1. NiCu3 (Pm-3m): DFT-PBE lowest ω_opt(Γ) (< 0 if imaginary) 172.2 cm^-1
2. V3Al3N8 (P-6), +1.6% uniaxial strain along [1-100], other dimensions held: DFT-PBEsol (remark: doubtful) density of states N(E) averaged over approximately E_F ± 0.4 eV 0.167 states/eV per atom
3. GaIn3 (Cmmm), at 2 GPa: DFT (LDA) (remark: doubtful) average electron speed at the Fermi level 11.24 10⁵ m/s
4. cubic rubidium hexaiodoplatinate(IV), +3% biaxial strain in the (001) plane: hybrid DFT (HSE06) calculated min. direct gap 1.214 eV [lab value: unstrained Rb2PtI6 (Fm-3m): optical gap 1.33 eV (powder)]
5. Co (Fm-3m): DFT-PBEsol C12 198.4 GPa, C44 169.0 GPa, largest local magnetic moment (spin contribution) 1.732 Bohr magnetons, Poisson's ratio (Voigt–Reuss–Hill average) 0.289, longitudinal wave speed c_L in a polycrystal 6.600 km s⁻¹, polycrystalline shear wave velocity 3.592 km s⁻¹ [lab value: C12 160 GPa (298 K), C44 92 GPa (298 K), Poisson's ratio 0.337 (β (fcc), 298 K); Co (P63/mmc): transverse speed of sound 3.04 km/s; Co (cubic close-packed (fcc), nanocrystalline, Fm-3m): ordered moment 1.8 μB (film, 21.6 nm, for Co, 300 K, SQUID magnetometry); Co (hcp, P63/mmc): longitudinal speed of sound 5730 m/s (293 K)]
6. ScGe2BiSe5 (P3m1), -1% biaxial strain in the (0001) plane: rev-vdW-DF2 ε_zz (z normal to the (0001) plane) 0.917 %
7. Ni3Pd2Pt3Si4 (Pm): DFT (r2SCAN) density of states N(E) averaged over approximately E_F ± 0.4 eV 0.194 states/eV per atom
8. GaInSb2 (P3m1), at 0.5 GPa: DFT (LDA) (remark: without LO-TO splitting) ω_max(Γ) 217 cm^-1
9. AlGaLa2O6 (R-3): MACE-MPA-0 (machine-learned potential) lowest ω_opt(Γ) (< 0 if imaginary) 41.67 cm^-1
10. wurtzite gallium(III) arsenide (P63mc): SevenNet-l3i5 (machine-learned potential) lowest ω_opt(Γ) (< 0 if imaginary) 63.81 cm^-1
11. VTa3N4O4 (Cm): DFT-PBEsol calculated E_g 1.19 eV
12. GaInSc2O6 (R3), -1.5% uniaxial strain along [1-100]: HSE03 calculated min. direct gap 4.723 eV
13. elemental silicon (Si): GFN1-xTB (tight binding) Vickers hardness H_V from an empirical formula 7.108 GPa, longitudinal wave speed c_L in a polycrystal 8.318 km s⁻¹, polycrystalline shear wave velocity 4.711 km s⁻¹, Θ_D (elastic) 556.7 K [lab value: Knoop hardness 1150 kgf/mm² (diamond, 300 K), longitudinal speed of sound 9.1 km/s, transverse speed of sound 5.3 km/s (cubic), Debye temperature 640 K]
14. hexagonal Li3P (P63/mmc): GW (G0W0 from PBEsol) calculated E_g 1.47 eV
15. GaIn4Sb5 (R3m): DFT-PBE ΔE_f -0.12 eV per atom
16. NiPdFe2 (P3m1), at 10 GPa: DFT-PBEsol cell length a 2.545 angstrom, unit-cell parameter c 8.261 angstrom, density ρ 9.918 g/cm3, mean nearest-neighbor separation 2.474 angstrom, shortest center-to-vertex distance in the Pd coordination polyhedron 2.545 angstrom, longest Pd bond length in the first coordination shell 2.603 angstrom
17. ZrHf2SiO8 (I-42m): DFT-PBEsol ΔE_f -3.43 eV per atom
18. dhcp palladium: WC cell volume per atom 14.7 Å³ per atom [lab value: Pd (Fm-3m): volume 14.75 Å³/atom (diffraction)]
19. gallium monosulfide (GaS), two-dimensional crystal: HSE06@PBE E_vac − E_CBM 3.25 eV
20. AlNb2C MAX phase (P63/mmc): r2SCAN+rVV10 density of states N(E) averaged over approximately E_F ± 0.2 eV 0.369 states/eV per atom
21. GaInTe2, two-dimensional crystal: hybrid DFT (HSE06) calculated E_g 1.90 eV
22. EuGd2F8 (C2/m): PBE+U ΔE_f -4.32 eV per atom
23. Ti2ZrHfO8 (Pmm2): DFT-PBEsol cell volume per atom 10.3 Å³ per atom
24. gold monoiodide (AuI) (P42/ncm), +4.5% biaxial strain in the (001) plane: PBE0 calculated E_g 3.03 eV